| compound | space group | system | theory | remark | result | experiment |
|---|---|---|---|---|---|---|
| C6H8N2O2 | P21/c | external pressure of 8 GPa | rVV10 | - | volume 6.8 Å³ per atom | C6H8N2O2 (P21/c) at ambient pressure: volume = 9.31 Å³/atom (293 K, diffraction) |
| cubic GaMn3 | Fm-3m | external pressure of 3 GPa | DFT-PBEsol | - | net magnetic moment 0.01 μB per atom | GaMn3 (cubic D0_3, Fm-3m): saturation moment per atom = 0.133 μB (film, 300 K, on V-buffered MgO, possible atomic disorder) |
| ZrMoN2 | P-6m2 | - | PBEsol+SOC | - | calculated band gap 0.00 eV | - |
| CuAg2F4 | Cmce | biaxially strained by +0.5% in the (001) plane | hybrid DFT (HSE06) | - | net magnetic moment 0.14 μB per atom | - |
| Au3CuAg2 | P3m1 | - | PET-MAD-S 1.6 (machine-learned potential) | - | elastic constant C44 23.53 GPa; Poisson's ratio (Hill average) 0.387; longitudinal speed of sound in a polycrystal 3.298 km/s; transverse speed of sound in a polycrystal 1.419 km/s; elastic Debye temperature 186.6 K | - |
| Pb5Mg2S5Se2 | R3m | - | PET-OMAD-S (machine-learned potential) | - | elastic constant C44 43.50 GPa; Poisson's ratio (Hill average) 0.287; longitudinal speed of sound in a polycrystal 3.676 km/s; transverse speed of sound in a polycrystal 2.008 km/s; elastic Debye temperature 231.0 K | - |
| WY6O12 | R-3 | external pressure of 8 GPa | DD-RSH-CAM | - | onset of strong absorption (10 per μm) 6.020 eV; reflectance at 589 nm 10.66 %; refractive index at 589 nm 1.970; extinction coefficient at 589 nm 0.000; refractive index at 193 nm 2.647; extinction coefficient at 193 nm 0.640 | - |
| Zn12MoCr2 | I4/m | - | DFT (LDA) | doubtful: it includes the strain energy of another functional's geometry | formation energy 0.14 eV per atom | - |
| CsO2Cl | Cmcm | -3% biaxial strain in the (100) plane | GLLB-SC | doubtful: the differences between the cells may be largely numerical noise or rounding | mean electron effective mass 0.97 electron masses | - |
| silver tetracyanoborate | P-43m | external pressure of 1.5 GPa | vdW-DF-cx | doubtful | hole mass (harmonic mean over directions) 3.506 m_e | - |
| FeTa2Si2 | P4/mbm | - | DFT (r2SCAN) | - | formation energy -0.39 eV per atom | - |
| MgZrPd2 | Cmmm | - | hybrid DFT (HSE06) | - | density of states within about 0.2 eV of the Fermi level 0.459 states/eV per atom | - |
| Ni5GeSi | P4/mmm | biaxially strained by +2% in the (110) plane | DFT (r2SCAN) | - | lattice constant a 3.628 Å; lattice constant c 6.257 Å; density 7.955 g/cm³; mean distance to the nearest neighbour 2.349 Å; shortest distance from Ni to its first shell of neighbours 2.282 Å; longest distance from Ni to its first shell of neighbours 2.768 Å | - |
| GaPtU | P-62m | - | SevenNet-l3i5 (machine-learned potential) | - | volume 19.7 Å³ per atom | - |
| Pt5SnSb | P4/mmm | - | DFT-PBEsol | - | formation energy -0.32 eV per atom | - |
| CH6F6N3As | R-3m | - | HSE06+D3(BJ) | - | calculated smallest direct gap 5.550 eV | - |
| Au3Co | Pm-3m | fixed CoPt3 cell | DFT-PBEsol | - | bulk modulus 296 GPa | - |
| NiPt2 | C2/m | - | DFT (r2SCAN) | - | calculated band gap 0.00 eV | - |
| Cu2GdP2 | I4/mmm | - | hybrid DFT (HSE06) | doubtful: it includes the strain energy of another functional's geometry | formation energy -0.70 eV per atom | - |
| L12 Cu3Pt | - | uniaxial strain ε = +1.5% along [110] | hybrid DFT (HSE06) | - | volume 12.9 Å³ per atom | - |
| FeAl5V2 | Cmmm | external pressure of 5 GPa | DFT-PBEsol | - | density of states within about 0.2 eV of the Fermi level 0.696 states/eV per atom; spin polarisation near the Fermi level -3.52 %; largest spin moment on one atom 2.390 μB | - |
| MnHgBr2 | C2/m | - | DFT (r2SCAN) | doubtful: it includes the strain energy of another functional's geometry | formation energy -0.98 eV per atom | - |
| Mo4Cr2Nb3 | P-3m1 | - | DFT (r2SCAN) | - | calculated band gap 0.00 eV | - |
| TaCr2C2 | R-3m | - | DFT-PBEsol | - | volume 10.3 Å³ per atom | - |
| B19 AuTi martensite | - | under uniaxial strain of +1.5% in the [010] direction, other dimensions fixed | DFT (r2SCAN) | - | mean distance to the nearest neighbour 2.841 Å; shortest distance from Au to its first shell of neighbours 2.841 Å; longest distance from Au to its first shell of neighbours 3.028 Å | - |
| U2RbKO6 | Fm-3m | uniaxial strain ε = +2% along [111] | hybrid DFT (HSE06) | - | calculated band gap 3.39 eV | - |
| Al3Zr2Hf2 | P6/mmm | biaxially strained by +1% in the (0001) plane | N12 | - | density of states within about 0.2 eV of the Fermi level 0.488 states/eV per atom; energy relative to the unstrained cell 2.749 meV/atom; mean in-plane stress, positive in tension 2.528 GPa | - |
| Ce2O2Cl5 | Cmmm | -1.5% biaxial strain in the (010) plane | DFT (r2SCAN) | - | lattice constant a 8.377 Å; lattice constant b 14.02 Å; lattice constant c 4.057 Å; density 3.412 g/cm³; mean distance to the nearest neighbour 2.451 Å; shortest distance from Cl to its first shell of neighbours 2.770 Å | - |
| Ba2CaTaSe6 | C2/m | - | WC | doubtful: it includes the strain energy of another functional's geometry | formation energy -1.48 eV per atom | - |
| Ga6AlPSb6 | Imm2 | - | r2SCAN+D4 | doubtful: it includes the strain energy of another functional's geometry | formation energy -0.25 eV per atom | - |
| SnZrSe2S2 | P-4 | external pressure of 1.5 GPa | DFT (r2SCAN) | - | volume 28.5 Å³ per atom | - |
| Zn2InSb2 | I4/mmm | +1.2% biaxial strain in the (110) plane | DFT (r2SCAN) | - | density of states within about 0.2 eV of the Fermi level 0.297 states/eV per atom; energy relative to the unstrained cell 0.387 meV/atom; mean in-plane stress, positive in tension 0.317 GPa | - |